Computed values

Compound; Space group; Case; expt.; Functional; Remark; Result
3C-carborundum; -; -3% [110] uniaxial strain; unstrained SiC (3C, F-43m): band gap 2.39 eV; DFT (PBE); -; calculated band gap 1.0 eV
tetragonal perovskite PbVO3; -; ferromagnetic (100) planes stacked antiferromagnetically; -; SCAN; -; magnetic moment 0.0 μB per atom
MgNiH2; P4/mmm; -; -; DFT (PBEsol); -; volume 8 Å³ per atom
ScInN2; R-3m; +3% uniaxial strain along [0001], other dimensions held; -; DFT (PBE); -; "hole mass (harmonic mean over directions) 0.434 m_e; energy relative to the unstrained cell 11.36 meV/atom; uniaxial stress, positive in tension 9.762 GPa"
AgSi3; P63/mmc, No. 194; -; -; MACE-MPA-0 (machine-learned potential); without LO-TO splitting; highest zone-center phonon 200 cm⁻¹
YNiSi3; Cmmm; -; a = 3.93, b = 21.021, c = 3.96 Å (single crystal, single-crystal X-ray diffraction, on the paper's own axes); DFT (PBEsol); -; "lattice constant a 3.895 Å; lattice constant b 20.90 Å; lattice constant c 3.921 Å; density 4.827 g/cm³; mean distance to the nearest neighbour 2.387 Å"
In2GaAlO6; P-6m2, No. 187; -; -; mBJ; -; calculated smallest direct gap 4.209 eV
TaNb3N4; C2/m, No. 12; 10 GPa; -; MACE-MPA-0 (machine-learned potential); -; volume 11 Å³ per atom
MoW3Se8; -; 2D sheet, +2% in-plane biaxial strain; -; HSE06@PBE; -; ionization energy 5.4 eV
TaSiC2; P63mc; -; -; TPSS; doubtful: it includes the strain energy of another functional's geometry; formation energy 0.0 eV per atom
PtSi (platinum monosilicide); Fm-3m, No. 225; -; -; MS2; doubtful: it includes the strain energy of another functional's geometry; energy relative to the Pnma structure 390.8 meV/atom
GaAlP2; P3m1, No. 156; 1.5 GPa; -; PW91; without LO-TO splitting; highest zone-center phonon 435 cm⁻¹
In4GaScN6; Cm; -; -; DFT (PBEsol); -; hole mass (harmonic mean over directions) 0.401 m_e
ScBN2; P-6m2, No. 187; -; -; DFT-LDA; "doubtful: it relaxed to a cell whose proportions differ from the given one's by over 8%; without LO-TO splitting"; highest zone-center phonon 989 cm⁻¹
MgC2 (magnesium dicarbide); C2/c, No. 15; -; -; HSE06 hybrid DFT; -; calculated smallest direct gap 4.795 eV
Hf3Ta2Se8Te2; P3m1, No. 156; 1 GPa; -; r²SCAN+D3(BJ); -; "lattice constant a 3.655 Å; lattice constant c 31.23 Å; density 8.200 g/cm³; mean distance to the nearest neighbour 2.654 Å; shortest distance from Ta to its first shell of neighbours 2.621 Å; longest distance from Ta to its first shell of neighbours 2.622 Å"